Computed values

- tetragonal FePt (I41/amd): r²SCAN E_f -0.3 eV/atom [lab value: FePt (P4/mmm): formation enthalpy -45.9 kJ/mol (give or take 0.02)]
- triclinic FeGeSi30 (P1): r²SCAN computed band-gap energy 0.7 eV
- orthorhombic Cs2NaAs (Cmcm): r²SCAN+rVV10 net magnetization 0.0 μB per atom
- rhombohedral Be3BN3(10-14) surface (R3m): r²SCAN (remark: may be polar) surface energy γ 1.8 J/m^2
- tetragonal In7AsP6 (I-4m2): r²SCAN+rVV10 bulk modulus B0 69 GPa
- Ti2SiTe2 (R-3m), (0001) surface: r²SCAN+rVV10 surface energy γ 0.2 J/m^2
- monoclinic Sb3O4F7 (P21/m): the study of doping limits (r²SCAN+rVV10, against HSE06's band edges) p-type pinning energy relative to the VBM 2.19 eV, upper limit of the Fermi level under n-type doping, measured down from the CBM -0.46 eV
- hexagonal WTeSe (P63mc): r²SCAN E_f -0.3 eV/atom
- tetragonal HgIn2TiS6 (I41/amd): r²SCAN+rVV10 bulk modulus B0 59 GPa
- CaMn2O4 (Pbcm): a search for hops corrected in HSE06 (with a learned potential, which alone relaxed some or all structures) HSE06 migration energy for vacancy-mediated Ca diffusion along the most favorable pathway 1.51 eV
- tetragonal LaAsO4 (I41/amd): HSE (remark: without LO-TO splitting) highest Γ-point phonon frequency 872 cm-1
- cubic Cs2MgCdF6 (Fm-3m): r²SCAN+U, scaled to measurement Mn²⁺ emission energy (r2SCAN+U) 2.18 eV